Simulation summary

formula, symmetry, system, method, remark, result, experimental value
Ruddlesden-Popper Sr2TiO4, I4/mmm, +1% biaxial strain in the (001) plane, r2SCANh, -, theoretical smallest valence-to-conduction band gap at the same k-point 3.360 eV, -
BaCa2MgSi2O8, "P-3m1, no. 164", -, DD-PBE0, -, theoretical smallest valence-to-conduction band gap at the same k-point 7.733 eV, -
beta-CuCNS, "P6_3mc, no. 186", -, HSE06 hybrid DFT, -, theoretical smallest valence-to-conduction band gap at the same k-point 3.669 eV; median optical transition energy 6.745 eV, "CuCNS (rhombohedral beta-CuCNS, R3m): smallest direct gap 3.84 eV (film, UV-vis absorption)"
HfPtS2Se2, "Cm, no. 8", keeping the HfSnS2Se2 lattice, HSE12s, -, theoretical smallest valence-to-conduction band gap at the same k-point 1.464 eV, -
ordered W0.75Mo0.25O3, "I4mm, no. 107", (110) plane strained biaxially by +1%, evGW0@PBEsol, -, theoretical smallest valence-to-conduction band gap at the same k-point 1.383 eV, -
Cu2ScInS4, "P222_1, no. 17", -, sX-LDA, -, theoretical smallest valence-to-conduction band gap at the same k-point 2.191 eV, -
PbAu2SiSe4, "I222, no. 23", -, HSE06 hybrid DFT, -, theoretical smallest valence-to-conduction band gap at the same k-point 2.182 eV; orientationally averaged effective hole mass (harmonic average) 0.718 m₀, -
WSe2, "P-6m2, no. 187", (0001) plane strained biaxially by -3%, HSE06+D3, -, theoretical smallest valence-to-conduction band gap at the same k-point 2.460 eV; orientationally averaged effective hole mass (harmonic average) 0.589 m₀; energy difference ΔE with respect to the unstrained lattice 30.93 meV atom⁻¹; mean biaxial stress (tension positive) -8.280 GPa, "WSe2 (1H monolayer, P63/mmc): hole mass 0.4 m_e (monolayer, doped, scanning SET compressibility); WSe2 (P63/mmc): smallest direct gap 1.69 eV (as the energy of the A exciton, extrapolated to 0 K, by reflectance contrast spectroscopy, on a flake 20 nm thick)"
Na2UO4, "I4/mmm, no. 139", -, sX-LDA, -, theoretical smallest valence-to-conduction band gap at the same k-point 3.933 eV, -
V4Fe2NiPtSn4, "I-4, no. 82", keeping the Nb4Fe2NiPtSn4 lattice, SCAN0, -, theoretical smallest valence-to-conduction band gap at the same k-point 1.927 eV, -
Sr2ZrSnO6, "Pmm2, no. 25", -, r2SCAN+rVV10, -, theoretical smallest valence-to-conduction band gap at the same k-point 4.556 eV, -
Cd3Pb5O8, "Cm, no. 8", keeping the Sr3Pb5O8 lattice, r2SCAN meta-GGA, -, theoretical smallest valence-to-conduction band gap at the same k-point 1.795 eV, -
ZnPb4S4Se, "R3m, no. 160", -, r2SCAN meta-GGA, -, theoretical smallest valence-to-conduction band gap at the same k-point 1.034 eV, -
W3MoS7Se, -, sheet, GFN1-xTB (tight binding), -, theoretical smallest valence-to-conduction band gap at the same k-point 1.897 eV, -
α-Ga2O3, R-3c, -2.4% biaxial strain in the (10-10) plane, HSE06 hybrid DFT, -, theoretical smallest valence-to-conduction band gap at the same k-point 5.038 eV; energy difference ΔE with respect to the unstrained lattice 14.51 meV atom⁻¹; mean biaxial stress (tension positive) -9.940 GPa, "unstrained Ga2O3 (corundum, R-3c): smallest direct gap 5.32 eV"
NaIBr2, "R-3m, no. 166", -, PBE0-1/3+SOC, -, theoretical smallest valence-to-conduction band gap at the same k-point 3.533 eV, -
CaOF, C2/m, +3.6% biaxial strain in the (001) plane, HSE06 hybrid DFT, -, theoretical smallest valence-to-conduction band gap at the same k-point 6.156 eV; mean biaxial stress (tension positive) 4.502 GPa, -
Mg4SSe2Te, C222, -, DFT-LDA, -, theoretical smallest valence-to-conduction band gap at the same k-point 2.277 eV, -
Cd2Pb2SSe3, "P3m1, no. 156", -, r2SCAN0, -, theoretical smallest valence-to-conduction band gap at the same k-point 2.855 eV, -
oxammite (C2H10N2O5), -, (100) plane strained biaxially by +0.8%, optB86b-vdW, -, theoretical smallest valence-to-conduction band gap at the same k-point 3.416 eV, -
NaLaTi2O6, "P4/mmm, no. 123", pressure: 2.5 GPa, B3LYP, -, theoretical smallest valence-to-conduction band gap at the same k-point 3.947 eV, -
ZrTiNi2Si2, "R3m, no. 160", keeping the ZrTiPt2Si2 lattice, HSE06 hybrid DFT, -, theoretical smallest valence-to-conduction band gap at the same k-point 1.372 eV; shear modulus (VRH average) 63.20 GPa; isotropic Young's modulus in the Voigt–Reuss–Hill (VRH) scheme 148.1 GPa; elastic tensor component C11 165.8 GPa; elastic tensor component C12 31.34 GPa; elastic tensor component C13 30.11 GPa, -
Rb2TeCl4Br2, I4/mmm, on the lattice of Cs2TeCl4Br2, WC, -, theoretical smallest valence-to-conduction band gap at the same k-point 2.677 eV, -
Bi2Se2Te, R3m, -, DFT-LDA, -, theoretical smallest valence-to-conduction band gap at the same k-point 0.382 eV, "Bi2Se2Te (alloy, R-3m): band gap 0.25 eV (ARPES at 10-80 K)"
CaGa2S4, "I422, no. 97", -, HSE06 hybrid DFT, -, theoretical smallest valence-to-conduction band gap at the same k-point 3.998 eV, "CaGa2S4 (orthorhombic, Fddd): band gap 4.2 eV"
CdAs2, "I4_122, no. 98", (100) plane strained biaxially by -1.6%, DFT (PBEsol), -, theoretical smallest valence-to-conduction band gap at the same k-point 0.836 eV, -
CuGa2PS2, I-4m2, -, r2SCAN meta-GGA, -, theoretical smallest valence-to-conduction band gap at the same k-point 0.782 eV, -
Ca2HfTiO6, "I4/m, no. 87", pressure: 3 GPa, PBE0, -, theoretical smallest valence-to-conduction band gap at the same k-point 5.387 eV, -
Mg2Hg2SSe3, "R3m, no. 160", "uniaxial ε_[1-100] = +1.5%, ε⊥ = 0", HSE06 hybrid DFT, -, theoretical smallest valence-to-conduction band gap at the same k-point 0.888 eV; energy difference ΔE with respect to the unstrained lattice 1.173 meV atom⁻¹; uniaxial stress (tension positive) 1.162 GPa, -
MgCd2Sn2S5, R-3m, -, r2SCAN meta-GGA, -, theoretical smallest valence-to-conduction band gap at the same k-point 0.892 eV, -
GaSF, "P3m1, no. 156", pressure: 0.5 GPa, QSGW, -, theoretical smallest valence-to-conduction band gap at the same k-point 6.165 eV, -
In4AlPAs4, "Cm, no. 8", (001) plane strained biaxially by +1%, DFT (PBEsol), doubtful: the gap is so narrow that the bands may be crossed or inverted, theoretical smallest valence-to-conduction band gap at the same k-point 0.113 eV, -